Calculated properties

PET-OMAD-S (machine-learned potential) run on VIrAl2 in P4/mmm, no. 123 (remark: without LO-TO splitting) finished: maximum zone-center phonon frequency (no LO-TO splitting) = 395 1/cm
DFT (PBEsol) run on MgZnGe2As4 in Pc, no. 7 finished: theoretical band gap = 0.40 eV
DFT (PBEsol) run on Cd3HgS2Se2 in R3m, no. 160, shear strain of +3.38% between the [0001] and [11-20] directions (remark: without LO-TO splitting) finished: maximum zone-center phonon frequency (no LO-TO splitting) = 277 1/cm
WC run on InGa2Zn in P4/mmm, no. 123 (remark: doubtful) finished: Fermi-surface average of vF = 12.28 10⁵ m/s
optB86b-vdW run on Ca2Pt3Au3Al4 in Cmmm, no. 65 finished: enthalpy of formation = -0.77 eV atom⁻¹
evGW@r2SCAN run on Mg5CdZn2O8 in P4/mmm, no. 123 finished: theoretical band gap = 3.11 eV
MACE-MPA-0 (machine-learned potential) run on VB in I41/amd finished: atomic volume = 9.1 Å³ per atom [experiment: VB (Cmcm): volume 9.43 Å³/atom (diffraction)]
r2SCAN meta-GGA run on ZrAgAl in Amm2, no. 38 finished: density of states within about 0.4 eV of the Fermi energy = 0.608 states/eV per atom
HSE06 hybrid DFT run on AlB3P2As2 in Cmm2, no. 35, in the unit cell of AlB3P2Sb2 finished: theoretical Eg (direct) = 1.356 eV
r2SCAN meta-GGA run on KHg2InSe4 in I222, no. 23 finished: hole effective mass (harmonic mean over directions) = 1.318 mₑ
AM05 run on Ti2W3CN4 in P3m1, no. 156 (remark: doubtful: it includes the strain energy of another functional's geometry) finished: enthalpy of formation = -1.02 eV atom⁻¹
B3LYP run on CTe2 in Pa-3, at 6 GPa finished: theoretical band gap = 1.10 eV